With HSE, we obtain for hexagonal ZrAl₂ (P6/mmm) a V/N of 17.9 Å³ per atom.
Calculations on tetragonal Ti₂Ru₃Ga (P4/mmm) with HSE (remark: doubtful) yield an average DOS within approximately ±0.2 eV of the Fermi level of 0.336 states/eV per atom.
With GGA-PBEsol, we obtain for orthorhombic Pb₂HfSnO₆ (Imm2) (remark: without LO-TO splitting) a top zone-centre optical mode of 796 1/cm.
With PET-OMat-S (machine-learned potential), we obtain for orthorhombic In₄GaAsSb₄ (Imm2) ((001)-plane biaxial strain: +2.4%) a min. optical phonon freq. at Γ (imag. as negative) of 35.15 1/cm.
With SevenNet-l3i5 (machine-learned potential), we obtain for orthorhombic Ta₂NbCN₂ (Ama2) an E_f of -0.85 eV atom⁻¹.
Calculations on monoclinic Sn₄SSe₂Te (P2/m) with r²SCAN yield a mean distance d_avg of the 6 nearest atoms from the Sn site of 3.032 Å.
Calculations on CdGeBi2 (I-42d) with r²SCAN yield a V/N of 34.8 Å³ per atom.
Calculations on CaIn2O4 (Fd-3m) with r²SCAN (remark: doubtful) yield a hole effective mass (harmonic mean over directions) of 1.807 m_e.
With r²SCAN, we obtain for orthorhombic Zr₃AgAu₅Al₃ (Imm2) a V/N of 18.1 Å³ per atom.
Calculations on L10 ZnPt with HSE yield a V/N of 14.3 Å³ per atom. When it is measured, the volume is 14.40 Å³/atom (diffraction).
Calculations on rhombohedral Hf₃Ge₃N₈ (R3̄m) ((112̄0)-plane biaxial strain: +1.5%) with OFR2 yield a calculated Eg (direct) of 1.651 eV.
With PBEsol+DMFT, we obtain for TiBiTe2 (P-6m2) a calculated VBM–CBM gap of 0.00 eV.
Calculations on RhIr2Al4 (R-3m) with GGA-PBEsol yield a bulk modulus K of 189 GPa.
With r²SCAN, we obtain for cubic BaSrCaFeS₆ (F4̄3m) (remark: without LO-TO splitting) a top zone-centre optical mode of 387 1/cm.
With rev-vdW-DF2, we obtain for trigonal ZrTaSeTe₃ (P3m1) ((0001)-plane biaxial strain: +1%) a min. optical phonon freq. at Γ (imag. as negative) of 22.15 1/cm.
Calculations on monoclinic Zn₄S₂SeTe (C2/m) with r²SCAN yield a mean distance d_avg of the 6 nearest atoms from the Zn site of 2.673 Å.
With r²SCAN, we obtain for rhombohedral Cd₃HgSb₄As₄ (R3m) an average DOS within approximately ±0.4 eV of the Fermi level of 0.371 states/eV per atom and an ω_max(Γ) of the simulation cell of 173.9 1/cm.
With MACE-MPA-0 (machine-learned potential), we obtain for tetragonal MnZn₃Se₄ (P4̄2m) a Debye temperature (elastic) of 237.0 K.
Calculations on BaSr3Sn4O12 (P4/mmm) with r²SCAN yield a min. optical phonon freq. at Γ (imag. as negative) of 62.29 1/cm, a mean electronic dielectric constant ε∞ of 3.983, a long-wavelength refractive index n∞ averaged over polarisation directions of 1.996 and an extraordinary minus ordinary refractive index of -0.002.
Calculations on tetragonal Mg₆SnAl (P4/mmm) (fixed Mg₆GaAl cell) with HSE yield a calculated VBM–CBM gap of 0.00 eV.
With r²SCAN, we obtain for orthorhombic In₄NAs₃ (Pmm2) a min. optical phonon freq. at Γ (imag. as negative) of 47.92 1/cm.
With DD-PBE0, we obtain for rhombohedral Y₂Sc₃In₂N₇ (R3m) ((0001)-plane biaxial strain: -1.5%) a calculated Eg (direct) of 1.907 eV.
Calculations on rhombohedral CaZn₃Se₃Te (R3m) with vdW-DF3-opt2 yield a calculated Eg (direct) of 0.563 eV.
With r²SCAN-L, we obtain for tetragonal Na₂AlGaTe₄ (I4̄2m) a hole effective mass (harmonic mean over directions) of 0.547 m_e.
Calculations on half-Heusler TiPdGe (under biaxial strain of +1.5% in the (110) plane, other dimensions fixed) with HSE yield a calculated VBM–CBM gap of 0.90 eV.
Calculations on Sr2H4SeS3 (Cm) (-1% uniaxial strain along [001]) with r²SCAN+D3(BJ) yield a lattice parameter a of 14.32 Å, a length of lattice vector b of 4.699 Å, a unit-cell parameter c of 8.009 Å, a ρ of 2.643 g/cc, an average distance from each atom to its closest neighbor of 1.695 Å and a d_min(S–first shell) of 1.341 Å.
Calculations on VFe3Se4 (P-43m) with vdW-DF-cx yield a total magnetic moment per atom of 1.11 μB per atom.
Calculations on cubic Hf₃Sn (Pm3̄n) with rev-vdW-DF2 yield a bulk modulus K of 116 GPa.
Calculations on tetragonal Ti₂InAl (I4̄m2) with HISS+SOC yield a calculated VBM–CBM gap of 0.00 eV.
With rev-vdW-DF2, we obtain for monoclinic OsInO₄ (P2₁/c) (remark: doubtful: it includes the strain energy of another functional's geometry) an E_f of -1.32 eV atom⁻¹.
Calculations on tetragonal BaAu₂Ga₂ (I4/mmm) with HSE12 yield a bulk modulus K of 56 GPa.
With optPBE-vdW, we obtain for trigonal Si₅C (P3m1) an E_f of 0.26 eV atom⁻¹.